Calculated properties

Formula; Symmetry; Theory; Result; measured
tetragonal Li2BeP4O12; I-4; HSE06 hybrid DFT; volume 11.7 Å^3/atom; -
tetragonal Na3VS4; P-42_1c; r2SCAN+rVV10; net spin moment 0.00 Bohr magnetons per atom; -
K2NiF4-type Rb2CdCl4; -; r2SCAN+rVV10; computed Eg^dir 4.28 eV; -
monoclinic Ba4Cu3TeO12; C2/m; r2SCAN meta-GGA; volume 13.4 Å^3/atom; -
cubic NaPbTiRuO6; F-43m; r2SCAN+rVV10; magnetization 0.00 T; -
orthorhombic Ba2PtH6; Cmce; r2SCAN meta-GGA; "density 6.07 g/cm^3; energy relative to competing phases -21 meV/atom; energy of cohesion 3.31 eV per atom"; -
half-Heusler LiInSn; -; HSE06 hybrid DFT; computed Eg^dir 0.11 eV; -
tetragonal KPbNbTcO6; P4mm; r2SCAN+rVV10; "density 7.00 g/cm^3; energy relative to competing phases 8 meV/atom; energy of cohesion 5.65 eV per atom"; -
tetragonal RbLi2NbS4; I-42m; r2SCAN meta-GGA; net spin moment 0.00 Bohr magnetons per atom; -
triclinic Zn3VSiN5; P1; r2SCAN meta-GGA; "density 5.22 g/cm^3; energy relative to competing phases 37 meV/atom; energy of cohesion 4.48 eV per atom"; -
orthorhombic ScNiSi2; Cmcm; r2SCAN meta-GGA; volume 14.1 Å^3/atom; -
monoclinic Tl4SnS4; P2_1; r2SCAN meta-GGA; net spin moment 0.00 Bohr magnetons per atom; -
orthorhombic Mg3OCl4; Ima2; DFT (PBE); volume 30.7 Å^3/atom; -
α-PbO2-type MgH2; -; r2SCANh; volume 9.8 Å^3/atom; MgH2 (P42/mnm): volume 10.27 Å³/atom (diffraction)
monoclinic Na3Tl(PO4)2; C2/m; r2SCAN meta-GGA; r2SCAN electronic dielectric constant 2.98; -
monoclinic YTh2FeSb6; C2; r2SCAN meta-GGA; "maximum local magnetic moment 2.59 μ_B; magnetization 0.00 T; magnitude of the spin polarization at the Fermi level 0.0 %; lowest energy among non-FM spin configurations, referenced to FM -80.9 meV per magnetic atom"; -